Calculated properties

We ran DD-r2SCANH on GdOH (R3̄m) (+3% (0001) biaxial strain) and found that its net spin moment is 2.33 Bohr magnetons per atom.

When Mg₄Ta₂Ni₃Pd₃ (P4/mmm) is calculated with HSE06, the calculated band gap Eg is 0.00 eV.

When Co₃NiAl₂ (Cm) is calculated with TM (remark: doubtful: it includes the strain energy of another functional's geometry), the E_form is -0.21 eV per atom.

When LiScSe₂ (P3m1) is calculated with HSE06 (remark: without LO-TO splitting), the highest optical phonon frequency at Γ is 376 cm^-1.

We ran r2SCAN+rVV10 on Ru4NiAl5 (C2/m) (-3% uniaxial strain along [010]) and found that its density of states within about 0.2 eV of the Fermi energy is 0.443 states/eV per atom, its E_strained − E_unstrained is 12.02 meV atom⁻¹ and its axial stress under uniaxial loading (tensile positive) is -9.938 GPa.

When La4BiSbS4 (P4/mmm) is calculated with PBEsol, the density of states within about 0.2 eV of the Fermi energy is 0.741 states/eV per atom.

When Mg₂LuSbO₆ (R3) is calculated with PBEsol, the harmonic mean of the directional hole effective masses is 2.714 m_e, the GH is 84.57 GPa, the polycrystalline Young's modulus (Hill) is 214.4 GPa, the elastic constant C11 is 276.4 GPa and the elastic constant C12 is 113.8 GPa.

We ran SCAN0 on Ba₂OTe (P4/nmm) (-3% (001) biaxial strain) and found that its calculated smallest direct gap is 3.458 eV and its median optical transition energy is 7.529 eV. As measured, unstrained Ba2OTe (P4/nmm) has a band gap of 2.93 eV (single crystal, optical absorption edge).

We ran SevenNet-l3i5 (machine-learned potential) on Zr2Hf2C3N (R-3m) and found that its average volume per atom is 12.7 Å³/atom.

When SrCd₂YTe₄ (P2/m) is calculated with MACE-MPA-0 (machine-learned potential), the min. optical phonon freq. at Γ (imag. as negative) is 18.90 cm^-1.

When Co₂Ni₂CuRu₂ (Pm) is calculated with HSE12, the calculated band gap Eg is 0.00 eV.

We ran r2SCAN on ZrPdGe2 (P4/nmm) and found that its density of states within about 0.2 eV of the Fermi energy is 0.550 states/eV per atom.

When SnPt₄S₄Se₆ (P3m1) is calculated with LDA (remark: doubtful: it includes the strain energy of another functional's geometry), the E_form is -0.44 eV per atom.

When AgCr₄MnSe₈ (F4̄3m) (-1.6% (001) biaxial strain) is calculated with r2SCAN, the density of states within about 0.4 eV of the Fermi energy is 0.235 states/eV per atom, the degree of spin polarisation around EF is 76.58 % and the maximum local spin moment is 4.103 μ_B.

When LaScAl2O6 (P-3m1) (+1.5% uniaxial strain along [11-20]) is calculated with QSGW, the lowest photon energy hν with α ≥ 10 μm⁻¹ is 7.194 eV, the optical reflectance for 589 nm light is 8.439 %, the index of refraction n for 589 nm light is 1.819, the extinction coefficient κ (λ = 589 nm) is 0.000, the index of refraction n for 193 nm light is 2.099 and the extinction coefficient κ (λ = 193 nm) is 0.000.

When Zn₅In₂S₈ (I4̄m2) is calculated with r2SCAN0, the calculated band gap Eg is 3.64 eV. Experiment gives Zn5In2S8 (hexagonal) a band gap of 2.84 eV.

When Ni₄SnSi₃ (Cmm2) is calculated with PBEsol, the min. optical phonon freq. at Γ (imag. as negative) is 37.06 cm^-1.

We ran PBEsol on Na₃SiTe₃ (C2/m) and found that its average volume per atom is 30.1 Å³/atom. When Na3SiTe3 (P21/c) is measured, the volume is 30.87 Å³/atom (diffraction).

When MoAs (P6₃/mmc) is calculated with LDA, the average volume per atom is 15.6 Å³/atom.

We ran HSE06 on La₂InO₂ (I4/mmm) and found that its E_form is -2.50 eV per atom.

When CaRhSe3 (Cmcm) is calculated with r2SCAN, the first-shell Rh bond distance (max.) is 2.516 angstrom.

We ran rVV10 on C₆H₈Cl₆Cu₂N₄ (P1̄) (-1.6% (001) biaxial strain) (remark: not the ground state) and found that its net spin moment is 0.08 Bohr magnetons per atom.

When Ta₆CuAu (P4/mmm) is calculated with PET-OMAD-S (machine-learned potential), the min. optical phonon freq. at Γ (imag. as negative) is 27.56 cm^-1.

When Ag₂B₂S₃Se (C2) (ordering with C2 symmetry, 54% of pairs unlike) is calculated with PBEsol, the average volume per atom is 16.3 Å³/atom.

When TaTi₃ (I4/mmm) is calculated with EAM (force field), the GH is 20.23 GPa, the polycrystalline Young's modulus (Hill) is 57.15 GPa, the elastic constant C11 is 108.5 GPa, the elastic constant C12 is 108.0 GPa, the elastic constant C13 is 106.9 GPa and the elastic constant C33 is 119.5 GPa.

We ran PBEsol on CuHSe (Ama2) and found that its GH is 10.71 GPa, its polycrystalline Young's modulus (Hill) is 29.80 GPa, its median optical transition energy is 3.550 eV, its Poisson's ratio (Voigt–Reuss–Hill average) is 0.392 and its longitudinal sound velocity vl (polycrystalline) is 3.323 km s⁻¹.

When Zr₃AlO (Cmcm) (+0.5% (001) biaxial strain) is calculated with PBEsol, the average volume per atom is 16.9 Å³/atom.

When Ca₂Ni₂Cu (Immm) is calculated with PBEsol, the density of states within about 0.2 eV of the Fermi energy is 0.499 states/eV per atom, the GH is 34.15 GPa, the polycrystalline Young's modulus (Hill) is 88.50 GPa, the Poisson's ratio (Voigt–Reuss–Hill average) is 0.296, the longitudinal sound velocity vl (polycrystalline) is 4.910 km s⁻¹ and the isotropic aggregate VS is 2.645 km s⁻¹.

We ran PBEsol+D3 on MgHgSn₂P₄ (I4̄) and found that its bulk modulus B0 is 72 GPa.

When Sc₂LiGa₂ (P4/mbm) is calculated with BEEF-vdW, the calculated band gap Eg is 0.00 eV.

When C6H12S2 (P-1) is calculated with HSE06+D3, the calculated band gap Eg is 3.39 eV.

When Ga3Al2As5 (I-4m2) (-1.5% uniaxial strain along [100]) is calculated with r2SCAN, the average volume per atom is 22.6 Å³/atom.